At the MACE-MPA-0 (machine-learned potential) level, tetragonal SrPbRu2O6 [I-42m] (remark: without LO-TO splitting) shows a highest-frequency Γ mode without LO–TO splitting of 557 cm^-1.
At the RPBE+D3 level, CuAu-I-type GaAs0.5Sb0.5 (remark: without LO-TO splitting) shows a highest-frequency Γ mode without LO–TO splitting of 228 cm^-1.
At the PBEsol level, trigonal SiC (silicon carbide) [P3m1] (-1.2% isotropic strain within the (10-10) plane) (remark: without LO-TO splitting) shows a highest-frequency Γ mode without LO–TO splitting of 949 cm^-1. As measured, unstrained SiC (3C (zinc blende), F-43m) has a highest zone-centre phonon of 797.5 cm⁻¹ (292 K, FTIR reflectance).
At the PET-OMat-S (machine-learned potential) level, hexagonal CrFeGe [P-62m] (remark: doubtful: it relaxed to a cell whose proportions differ from the given one's by over 8%; without LO-TO splitting) shows a highest-frequency Γ mode without LO–TO splitting of 345 cm^-1.
According to LDA, rhombohedral ordered AlTe0.5Se0.5 [R3m] (remark: without LO-TO splitting) has a highest-frequency Γ mode without LO–TO splitting of 447 cm^-1.
According to r2SCAN, wurtzite indium arsenide (-3% isotropic strain within the (0001) plane) (remark: without LO-TO splitting) has a highest-frequency Γ mode without LO–TO splitting of 225 cm^-1. Experimentally, InAs (P63mc) has a highest zone-centre phonon of 217.2 cm⁻¹ (nanostructure, 78 K, Raman scattering).
At the PBE+D3(BJ) level, epsilon-indium monoselenide (-1% isotropic strain within the (0001) plane) (remark: without LO-TO splitting) shows a highest-frequency Γ mode without LO–TO splitting of 229 cm^-1. Measurements on unstrained InSe (P-6m2) find a highest zone-centre phonon of 226 cm⁻¹ (Raman scattering).
At the PBEsol level, trigonal ordered Cd0.5Zn0.5Se [P3m1] (remark: without LO-TO splitting) shows a highest-frequency Γ mode without LO–TO splitting of 209 cm^-1.
At the PET-OMAD-S (machine-learned potential) level, rhombohedral AuScSTe [R3m] (remark: without LO-TO splitting) shows a highest-frequency Γ mode without LO–TO splitting of 395 cm^-1.
At the PBEsol level, zinc-blende SiGe [F-43m] (remark: without LO-TO splitting) shows a highest-frequency Γ mode without LO–TO splitting of 406 cm^-1. Experimentally, Si0.5Ge0.5 (diamond-type random alloy, Fd-3m) has a highest zone-centre phonon of 490 cm⁻¹ (film, 300 K, Raman scattering).
At the PBEsol level, rhombohedral ordered In0.5Al0.5P0.5As0.5 [R3m] (remark: without LO-TO splitting) shows a highest-frequency Γ mode without LO–TO splitting of 414 cm^-1.
According to SevenNet-l3i5 (machine-learned potential), cubic WTaFe2 [Fm-3m] (remark: without LO-TO splitting) has a highest-frequency Γ mode without LO–TO splitting of 134 cm^-1.
At the PBE level, CuAlCr4S8 [F-43m] (-1.5% biaxial strain in the (001) plane) (remark: without LO-TO splitting) shows a highest-frequency Γ mode without LO–TO splitting of 418 cm^-1.
At the MACE-MPA-0 (machine-learned potential) level, monoclinic ordered Ga0.75In0.25Bi [Cm] (remark: without LO-TO splitting) shows a highest-frequency Γ mode without LO–TO splitting of 165 cm^-1.
According to MACE-MPA-0 (machine-learned potential), orthorhombic Na2Sb2O3Se [Imm2] (remark: without LO-TO splitting) has a highest-frequency Γ mode without LO–TO splitting of 484 cm^-1.
At the PET-OMat-S+D3(BJ) (machine-learned potential) level, tetragonal K5PH2 [P4/mmm] (remark: without LO-TO splitting) shows a highest-frequency Γ mode without LO–TO splitting of 715 cm^-1.